First-principles data

We ran PET-OMAD-S+D3(BJ) (machine-learned potential) on YInGa<sub>2</sub>N<sub>4</sub> [R3m, rhombohedral] and found that its volume per atom is 11.2 Å³ per atom.

When TiHf<sub>2</sub>SiO<sub>8</sub> [Pm, monoclinic] is calculated with PET-OMat-S (machine-learned potential), the volume per atom is 11.0 Å³ per atom.

We ran GGA-PBE on NbN [Fm-3m, cubic] and found that its volume per atom is 10.8 Å³ per atom. As measured, it has a volume of 10.52 Å³/atom (diffraction).

We ran MACE-MPA-0 (machine-learned potential) on Cu2MgHfS4 [P-3m1] and found that its volume per atom is 21.0 Å³ per atom.